tetragonal yttrium oxyfluoride [P4/nmm]; SCAN+rVV10; V/N 13.2 Å³/atom [measured: YOF (R-3m): volume = 13.10 Å³/atom (diffraction)]